According to PBEsol, cubic PbZrO3 (Pmmm initial structure) has a heat of formation of -2.49 eV atom⁻¹.
According to SevenNet-0 (machine-learned potential), Sn3HfO8 [Cmmm, no. 65] has a heat of formation of -2.15 eV atom⁻¹.
At the PBE level, Cd2ZnSeTe2 [Imm2, no. 44] shows a heat of formation of -0.45 eV atom⁻¹.
At the MACE-MPA-0 (machine-learned potential) level, RuPtNiAl3 [P4mm, no. 99] shows a heat of formation of -0.79 eV atom⁻¹.
According to RPBE, Ga2InBN4 [P-6m2] (remark: doubtful: it includes the strain energy of another functional's geometry) has a heat of formation of 0.57 eV atom⁻¹.
At the BLYP+D3 level, CdBe3Se2Te2 [Pm] (remark: doubtful: it includes the strain energy of another functional's geometry) shows a heat of formation of -0.47 eV atom⁻¹.
According to PBE, ordered Hg0.5Cd0.5Te [P-4m2, no. 115] has a heat of formation of -0.31 eV atom⁻¹.
According to SevenNet-l3i5 (machine-learned potential), monoclinic KO3Cl has a heat of formation of -0.75 eV atom⁻¹. Measurements on it find a formation enthalpy of -0.8244 eV/atom (298.15 K, National Bureau of Standards evaluation of thermochemical measurements).